According to r²SCAN+D3(BJ), β-BiI (+1% uniaxial strain along [100]) has a m<sub>e</sub>* of 0.21 m_e. Measurements on BiI (C2/m) find an electron mass of 0.15 m_e (2.6e+18 carriers per cm³, in the basal plane, Shubnikov-de Haas cyclotron mass).